Computed values

At the PET-OMat-S (machine-learned potential) level, Hf$_{3}$ZnO (space group Cmcm, #63) (remark: without LO-TO splitting) shows a highest Γ-point phonon frequency of 414 cm⁻¹.
At the PET-OMat-S (machine-learned potential) level, W$_{2}$Pt$_{4}$Ni$_{3}$ (space group C2/m, #12) (+2.4% [100] uniaxial strain) shows a volume per atom of 14 Å³ per atom.
At the WC level, ScInPo$_{2}$ (space group P$\bar{3}$m1, #164) shows a Debye temperature derived from elastic moduli of 158.7 K.
When unstrained VPt3 (Pm-3m) is measured, the volume is 14.49 Å³/atom (diffraction). According to MEAM (force field), VPt3 (space group Pm-3m) (+2% biaxial strain in the (001) plane) has a volume per atom of 15 Å³ per atom.
According to HSE06, Pd$_{3}$In$_{2}$Sn$_{3}$ (space group R$\bar{3}$m, #166) (pressure: 5 GPa) has a calculated E$_{g}$ of 0.0 eV.
According to optB86b-vdW, Fe7Al (space group Fm-3m) has a D(E) averaged from about 0.2 eV below to about 0.2 eV above E$_{F}$ of 1.267 states/eV per atom, a spin polarization near E$_{F}$ of -8.85 % and a maximum local spin moment of 2.236 μ_B.
At the r2SCAN level, Sr$_{2}$RuPt$_{3}$Si$_{4}$ (space group P$\bar{4}$m2, #115) shows a stiffness matrix element C33 of 167.1 GPa, a stiffness matrix element C44 of 70.80 GPa, a VRH Poisson's ratio of 0.287, a polycrystalline P-wave velocity of 4.838 km/s, a S-wave velocity of the polycrystalline material of 2.647 km/s and a Debye temperature derived from elastic moduli of 334.9 K.
At the optB88-vdW level, Cd$_{3}$Pb$_{2}$Se$_{4}$Te (space group R3m, #160) (remark: doubtful: it includes the strain energy of another functional's geometry) shows a formation energy from the elements of -0.4 eV/atom.
According to LDA, SrGe$_{2}$Te$_{3}$ (space group Immm, #71) has a formation energy from the elements of -0.6 eV/atom.
At the HSE06 level, Mo3Ru3Ga2 (space group R3m) (+3% biaxial strain in the (0001) plane) shows a calculated E$_{g}$ of 0.0 eV.
According to r2SCAN, RuCu$_{2}$ (space group P$\bar{3}$m1, #164) has a density of 10.17 g/cm^3, an average nearest-neighbor distance of 2.551 angstrom, an a-axis length of 2.601 angstrom, a unit-cell parameter c of 6.363 angstrom and a mean distance between the ruthenium site and the 12 closest atoms of 2.618 angstrom.
At the PBEsol level, CMn2 (space group #164) shows a magnetization M of 1.2 Bohr magnetons per atom.